When hexagonal GdH3O3 (+1% biaxial strain in the (0001) plane, other dimensions held) is calculated with MACE-MPA-0 (machine-learned potential), the energy relative to the unstrained cell is 0.681 meV/atom and the mean in-plane stress, positive in tension is 1.195 GPa.

When In4As2NSb [Pm] is calculated with GGA-PBEsol, the computed band gap is 0.00 eV.

When Fe3TlTe3 [P6_3/m] (-1% uniaxial strain along [0001]) is calculated with HSE06, the computed band gap is 0.00 eV.

When ordered Sc0.5Ga0.5N [P3m1] is calculated with LAK, the volume is 13.4 Å³ per atom.

When AuGeN [P6_3mc] is calculated with PW91, the density of states within about 0.2 eV of the Fermi level is 0.200 states/eV per atom.

When SnWO5 [Pm] is calculated with PET-OMat-S (machine-learned potential), the shear modulus (Hill average) is 62.57 GPa, the Young's modulus (Hill average) is 159.0 GPa, the Poisson's ratio (Hill average) is 0.271, the longitudinal speed of sound in a polycrystal is 5.585 km/s, the transverse speed of sound in a polycrystal is 3.133 km/s and the elastic Debye temperature is 428.3 K.

We ran GGA-PBE on CuAu-type In0.5Ga0.5P (on the lattice of InAlP2) and found that its mean electron mass is 0.07 electron masses. Experiment gives In0.5Ga0.5P (alloy, F-43m) an electron mass of 0.092 m_e (film, optically detected cyclotron resonance).

We ran PET-OMat-S (machine-learned potential) on ordered Sn0.1Si0.4Ge0.5 [I-4] (+0.8% uniaxial strain along [001]) and found that its energy relative to the unstrained cell is 0.387 meV/atom and its uniaxial stress, positive in tension is 0.688 GPa.